* CaF2-type cobalt disilicide, (110) biaxial strain, ε = +1%: hybrid DFT (HSE06) calculated band gap 0.0 eV
* tetragonal Ti3NbC2N2 in P4mm, tetragonal: hybrid DFT (HSE06) calculated band gap 0.0 eV
* defect stannite zinc indium selenide: r2SCAN+D3(BJ)-ATM calculated band gap 1.4 eV [measured: ZnIn2Se4 (I-42m): band gap 1.82 eV (film, 293 K, optical absorption)]
* trigonal In4Ga2P3As3 in P3m1, trigonal, at 3 GPa: r2SCAN50 calculated band gap 3.3 eV
* tetragonal ordered PbS0.5Se0.5 in I-42d, tetragonal: B3LYP+SOC (remark: doubtful: the step to a band edge, which was taken from another method's bands, may not hold here) calculated band gap 1.4 eV [measured: PbS0.5Se0.5 (alloy, Fm-3m): band gap 0.33 eV (300 K)]
* RbNaLi2Se2 in P4mm, on the lattice of RbNaLi2S2: DD-PBE0 calculated band gap 3.6 eV
* tetragonal Li2HfZn3 in P4/mmm, tetragonal: HISS calculated band gap 0.0 eV
* TiPtSi in F-43m, +1% biaxial strain in the (001) plane, other dimensions held: DFT (r2SCAN) calculated band gap 1.1 eV
* orthorhombic CsNa5H4F2 in Cmmm, orthorhombic: hybrid DFT (HSE06) calculated band gap 4.2 eV
* monoclinic RaS2 in C2/c, monoclinic, +1.6% biaxial strain in (001), no Poisson relaxation: hybrid DFT (HSE06) calculated band gap 2.9 eV
* trigonal SrMg5As4 in P-3m1, trigonal: B3PW91 calculated band gap 2.1 eV
* RbSrCO3F in P-6m2, +2% biaxial strain in the (10-10) plane: hybrid DFT (HSE06) calculated band gap 5.9 eV
* rhombohedral CdIn4P4Se in R3m, rhombohedral, +1.2% shear deformation between [1-100] and [11-20]: hybrid DFT (HSE06) calculated band gap 1.2 eV
* Ti6Zn2As in P-62m: DFT (PBEsol) calculated band gap 0.0 eV
* rhombohedral Cs2AgI in R3m, rhombohedral: hybrid DFT (HSE06) calculated band gap 1.9 eV
* cubic Mg2LaAg in F-43m, cubic: optB86b-vdW calculated band gap 0.0 eV
* rhombohedral Sn4SSe2Te in R3m, rhombohedral, keeping the Pb4SSe2Te lattice: hybrid DFT (HSE06) calculated band gap 0.5 eV
* rhombohedral MgLa2GeO6 in R-3, rhombohedral, at 20 GPa: PBE0 calculated band gap 6.7 eV
* monoclinic PbMg4Te2Se3 in Cm, monoclinic: GW (G0W0 from PBEsol) calculated band gap 2.7 eV
* monoclinic VTaGe4 in C2/m, monoclinic, at 20 GPa: HSE12s calculated band gap 0.0 eV
* rhombohedral Sn3C3Pb2 in R3m, rhombohedral: hybrid DFT (HSE06) calculated band gap 0.0 eV
* tetragonal Ir2CuZn5 in I4/mmm, tetragonal: hybrid DFT (HSE06) calculated band gap 0.0 eV
* orthorhombic TaMoAs2 in Imm2, orthorhombic, +2% biaxial strain in (100), no Poisson relaxation: SCAN+rVV10 calculated band gap 0.0 eV
* tetragonal ZnP2 (zinc diphosphide) in I4122, tetragonal, keeping the CdP2 lattice: evGW0@r2SCAN calculated band gap 1.2 eV [measured: unstrained ZnP2 (black modification (type 2)): band gap 1.6 eV (single crystal, 2 K, from C exciton series, E parallel to c)]
* Ba2Bi2O2Te3 in C2/m: DD-RSH-CAM calculated band gap 1.7 eV
* cubic ScRhPdCd in F-43m, cubic, keeping the ScRhNiCd lattice: HISS calculated band gap 0.0 eV
* monoclinic KHCl2 in C2/c, monoclinic: hybrid DFT (HSE06) calculated band gap 6.7 eV
* VTiSiC3 in P3m1, at 3 GPa: DFT (LDA) calculated band gap 0.0 eV
* hexagonal BaMgOPo in P63mc, hexagonal: DFT (PBEsol) calculated band gap 1.7 eV
* orthorhombic OsC4O4 in Ibam, orthorhombic: TASK calculated band gap 2.9 eV
* trigonal CuAl3 in P-3m1, trigonal: WC calculated band gap 0.0 eV
* InGaN2 in P3m1, -2% uniaxial strain along [0001]: rSCAN calculated band gap 0.8 eV [measured: In0.5Ga0.5N (alloy, wurtzite, P63mc): band gap 1.75 eV (film, 295 K, optical absorption)]